crystal  space group  system  functional  remark  result  experiment
FeTl12  Im-3  -  r²SCAN  -  net magnetization 0.23 Bohr magnetons per atom  -
Pb2SiC  R3m  -  r²SCAN  -  average volume per atom 21.8 Å³/atom  -
D1a Ni<sub>4</sub>W  -  biaxially strained by +1.5% in the (110) plane  GGA-PBEsol  -  average volume per atom 11.4 Å³/atom  unstrained Ni4W (I4/m): volume 11.67 Å³/atom (diffraction)
Cu<sub>2</sub>S<sub>2</sub>Se<sub>2</sub>SiZn  Fmm2  -  r²SCAN  -  average volume per atom 19.4 Å³/atom  -
C18H12As4  P-1  -  r²SCAN+D3(BJ)  doubtful: the cells may differ in a second way, such as a distortion that only some of them made, so their differences needn't come from the stated change  electron effective mass m* 0.72 m_e  -
Al<sub>2</sub>CaS<sub>4</sub>  I422  -  MS2  -  harmonic mean of the directional hole effective masses 1.166 m_e  -
Co<sub>8</sub>W  I4/mmm  -  r²SCAN  -  density of states within about 0.2 eV of the Fermi energy 1.020 states/eV per atom; DOS spin polarization near E<sub>F</sub> -32.25 %; polycrystalline shear modulus in the Voigt-Reuss-Hill approximation 91.20 GPa; E<sub>VRH</sub> 232.1 GPa; C<sub>11</sub> 352.8 GPa; C<sub>12</sub> 50.13 GPa  -
BiMn<sub>2</sub>Na<sub>3</sub>O<sub>6</sub>  C2  biaxially strained by +1.5% in the (001) plane  mBJ  -  maximum local spin moment 3.574 μ_B  -
Cs<sub>2</sub>O<sub>4</sub>U  I4/mmm  biaxially strained by +1.5% in the (001) plane  PBE0+SOC  -  calculated lowest direct bandgap 4.223 eV  -
NbWS2Se2  P-3m1  -  GFN1-xTB (tight binding)  doubtful: it relaxed to a cell whose proportions differ from the given one's by over 8%  density of states within about 0.4 eV of the Fermi energy 0.637 states/eV per atom  -
arsenopyrite-type RhSb<sub>2</sub>  -  -  HSE  doubtful: the gap is so narrow that the bands may be crossed or inverted  calculated lowest direct bandgap 0.325 eV  -
V4Cr  R-3m  -3% uniaxial strain along [0001]  GGA-PBEsol  -  average volume per atom 12.6 Å³/atom  -
Cl<sub>5</sub>La<sub>2</sub>Na<sub>2</sub>Sb  I4/mmm  P = 0.5 GPa  evGW@r²SCAN  -  calculated lowest direct bandgap 0.350 eV  -
AgPd<sub>7</sub>  Fm-3m  -  HSE  -  density of states within about 0.2 eV of the Fermi energy 1.335 states/eV per atom; polycrystalline shear modulus in the Voigt-Reuss-Hill approximation 29.25 GPa; E<sub>VRH</sub> 82.73 GPa; C<sub>11</sub> 184.6 GPa; C<sub>12</sub> 148.1 GPa; C<sub>44</sub> 40.11 GPa  -
O<sub>8</sub>Sr<sub>3</sub>V<sub>2</sub>  R-3m  biaxially strained by +3% in the (0001) plane  HSE  -  calculated lowest direct bandgap 5.499 eV; E<sub>strained</sub> − E<sub>unstrained</sub> 9.189 meV atom⁻¹; ⟨σ<sub>∥</sub>⟩ (tension positive) 3.536 GPa  unstrained O8Sr3V2 (R-3m): band gap 3.45 eV (powder, 295 K, UV-visible diffuse reflectance)
MoPd5  Cmmm  -  r²SCAN  -  average volume per atom 14.9 Å³/atom  -
AlB2-type B<sub>2</sub>Ta  P6/mmm  biaxially strained by +3% in the (10-10) plane  GGA-PBEsol  -  density of states within about 0.2 eV of the Fermi energy 0.355 states/eV per atom; average band velocity magnitude at E<sub>F</sub> 8.343 10⁵ m/s; E<sub>strained</sub> − E<sub>unstrained</sub> 30.85 meV atom⁻¹; ⟨σ<sub>∥</sub>⟩ (tension positive) 17.31 GPa  -
NbTaZr  P3m1  -  WC  -  power reflection coefficient at 589 nm 54.48 %; refractive index n (λ = 589 nm) 2.429; k (589 nm) 3.096; refractive index n (λ = 193 nm) 0.816; k (193 nm) 2.565  -
Al<sub>2</sub>Fe<sub>3</sub>Si  P-3m1  -  LDA  -  net magnetization 0.00 Bohr magnetons per atom  -
Ag<sub>2</sub>S<sub>3</sub>SeSnSr  P1  uniaxially strained by +0.75% along [010]  optPBE-vdW  -  average volume per atom 25.7 Å³/atom  -
Ta2P3  C2/m  -  r²SCAN  -  density of states within about 0.2 eV of the Fermi energy 0.454 states/eV per atom  -
FeI<sub>4</sub>Li  P2/m  alternating spin-up and spin-down (010) planes  rev-vdW-DF2  -  average volume per atom 31.1 Å³/atom  -
Ca<sub>2</sub>GeO<sub>4</sub>  Ama2  -  SCAN  doubtful: it includes the strain energy of another functional's geometry  ΔH<sub>f</sub> -2.74 eV per atom  -
Co<sub>2</sub>ILiO<sub>6</sub>  R3  biaxially strained by +1.5% in the (10-10) plane  GGA-PBEsol  -  average volume per atom 9.8 Å³/atom  -
AsS<sub>3</sub>Sb<sub>3</sub>  R-3m  -  rev-vdW-DF2  doubtful: the reference from which the result counts may be unsound  ΔH<sub>f</sub> -0.25 eV per atom  -
SbSn<sub>3</sub>  I-42d  -  HSE  doubtful: it includes the strain energy of another functional's geometry  ΔH<sub>f</sub> 0.10 eV per atom  -
NbPt<sub>2</sub>Se<sub>6</sub>TaTe<sub>2</sub>  P3m1  -  rVV10  -  average volume per atom 24.2 Å³/atom  -
C<sub>22</sub>H<sub>25</sub>Br<sub>2</sub>NO<sub>2</sub>S<sub>2</sub>Sn  P-1  -  optB88-vdW  doubtful: it includes the strain energy of another functional's geometry  ΔH<sub>f</sub> -0.11 eV per atom  -
BiPd<sub>2</sub>Y  P4/mmm  ordering with P4/mmm symmetry, 33% of pairs unlike  r²SCAN  -  mass density 9.954 g/cc; average distance from each atom to its closest neighbor 2.997 angstrom  -
CuInMn<sub>2</sub>Te<sub>4</sub>  I-42m  -  LDA  doubtful  electron effective mass m* 0.23 m_e  -
Cu3SbTe4  Fmm2  I-4 order  GGA-PBEsol  -  cell length a 8.514 angstrom; lattice parameter b 8.535 angstrom; lattice parameter c 11.99 angstrom; mass density 6.273 g/cc; average distance from each atom to its closest neighbor 2.573 angstrom  -
CrMnPt<sub>6</sub>  P4/mmm  biaxially strained by +2% in the (110) plane  r²SCAN  doubtful  E<sub>strained</sub> − E<sub>unstrained</sub> 13.40 meV atom⁻¹  -